Task: estimate the hybrid DFT (HSE06) result for WC-type ZrS.
Answer: cell volume per atom 17.6 Å³/atom
In experiments on ZrS (P4/nmm), the volume is 19.88 Å³/atom (diffraction).

Task: estimate the r2SCAN+rVV10+SOC result for LuO₂ (space group P1̄, triclinic).
Answer: cell volume per atom 12.3 Å³/atom

Task: estimate the DFT-PBEsol result for CaMg₅P₄ (space group P3̄m1, trigonal).
Answer: cell volume per atom 20.2 Å³/atom

Q: What does N12 give for Hf6CdAg5 (space group Cmm2)?
A: The cell volume per atom is 19.3 Å³/atom.

Q: What does Stillinger-Weber (force field) give for ordered Cd₀.₂₅Zn₀.₇₅Te (space group Amm2, orthorhombic)?
A: The cell volume per atom is 29.7 Å³/atom.

Task: estimate the PET-MAD-S 1.6+D3(BJ) (machine-learned potential) result for ZrTiSn₂S₂Se₆ (space group Cm, monoclinic).
Answer: cell volume per atom 24.2 Å³/atom

Q: What does DFT (LDA) give for zincblende MgTe (+1.2% [110] uniaxial strain)?
A: The cell volume per atom is 32.3 Å³/atom.
When unstrained MgTe (P63mc) is measured, the volume is 32.42 Å³/atom (diffraction).

Q: What does DFT-PBEsol give for La₃SnO (space group Pm3̄m, cubic)?
A: The cell volume per atom is 24.8 Å³/atom.

Task: estimate the LAK result for ZrMoGe4 (space group Cmmm).
Answer: cell volume per atom 17.1 Å³/atom

Task: estimate the SevenNet-l3i5 (machine-learned potential) result for PtS (space group P42/m) (-1.5% biaxial strain in the (001) plane).
Answer: cell volume per atom 17.3 Å³/atom
As measured, unstrained PtS (P42/mmc) has a volume of 18.36 Å³/atom (diffraction).

Q: What does vdW-DF3-opt2 give for Ba₂NaO₃ (space group Immm, orthorhombic)?
A: The cell volume per atom is 18.6 Å³/atom.

Task: estimate the DFT-PBEsol result for Ti₂Ta₂Ru (space group I4/mmm, tetragonal).
Answer: cell volume per atom 15.9 Å³/atom

Task: estimate the DFT (r2SCAN) result for BaZnGa₃ (space group I4̄m2, tetragonal).
Answer: cell volume per atom 22.0 Å³/atom

Q: What does PET-MAD-S 1.6 (machine-learned potential) give for BaCa₃SbTe₂Cl (space group Immm, orthorhombic)?
A: The cell volume per atom is 34.6 Å³/atom.

Task: estimate the hybrid DFT (HSE06) result for Mg₂Zn₂S₃Te (space group Amm2, orthorhombic).
Answer: cell volume per atom 23.6 Å³/atom

Task: estimate the BEEF-vdW result for La₄IrZn₃ (space group P4/mmm, tetragonal).
Answer: cell volume per atom 26.1 Å³/atom